mTASK gives Ga5Sb3Se3 (space group Pmm2) (remark: doubtful) an effective mass of electrons of 0.22 m₀.
BEEF-vdW predicts that monoclinic Pd7AuAl8 (space group Cm) has a density of states within about 0.4 eV of the Fermi energy of 0.382 states/eV per atom.
r²SCAN gives a neutral Al antisite on the Cu site (site 2 of 4) in trigonal Ag2Cu2Al (space group P3m1) (40-atom supercell) an average outward breathing displacement of the defect's nearest neighbours of 0.031 angstrom and a largest atomic shift in the host crystal of 0.079 angstrom.
TPSS gives a Cr-for-W substitution in a sheet of WMo2S6 (1/4 substitution) an ionization potential of 5.90 eV.
GGA-PBEsol predicts that a neutral O interstitial in trigonal HfZrTaS6 (space group P312) (27-atom host supercell, chemical potentials taken from the elemental phases) (remark: doubtful: it includes the strain energy of another functional's geometry) has a formation energy of -1.55 eV.
r²SCAN predicts that a (001)-oriented surface of monoclinic nickel metavanadate (space group C2/c) (d_slab = 5.3 Å) has an ionization potential of 8.19 eV.
r²SCAN predicts that a neutral Hf vacancy in trigonal Hf2TiCN2 (space group P-3m1) (24-atom supercell) has a density of states within about 0.4 eV of the Fermi energy of 0.260 states/eV per atom.
GGA-PBEsol predicts that Sc3GeS2 (space group P-3m1) has a stiffness matrix element C33 of 148.0 GPa, a stiffness matrix element C44 of 79.07 GPa and a Hill-averaged Poisson ratio of 0.261.
GGA-PBEsol gives monoclinic Y2Ni8InSnAl4 (space group C2/m) a mean atomic volume of 15.2 Å³ per atom.
SevenNet-0 (machine-learned potential) predicts that a Si-for-P substitution in orthorhombic Na2PSe3 (space group Cmce) (1/4 substitution) has a substitutional energy of -0.50 eV.
EAM (force field) predicts that tetragonal Ta3W2Mo (space group P4/mmm) has a mean atomic volume of 16.8 Å³ per atom.
HSE gives a (11-20) film of LiYbPb (about 10 Å thick, with Na for the outermost Li) an E_vac − EF of 3.09 eV.
DFT-LDA gives MgZn2O3 (space group C2221) a computed bandgap energy of 1.49 eV. As measured, MgZn2O3 (alloy, P63mc) has a band gap of 3.99 eV (film, optical transmission).
GGA-PBEsol gives a Bi-for-As substitution in tetragonal gallium(III) arsenide (space group P42/mnm) (1/16 substitution) a substitutional energy of 1.07 eV.
GGA-PBEsol gives a neutral Sb vacancy (site 2 of 2) in tetragonal In7P2As2Sb3 (space group I-4m2) (28-atom host supercell, chemical potentials taken from the elemental phases) a formation energy of 2.06 eV.
HSE predicts that a Co-for-Pt substitution (12-fold site) in tetragonal CaPt7Bi2P2 (space group I4/mmm) (1/14 substitution) has a substitutional energy of 1.24 eV.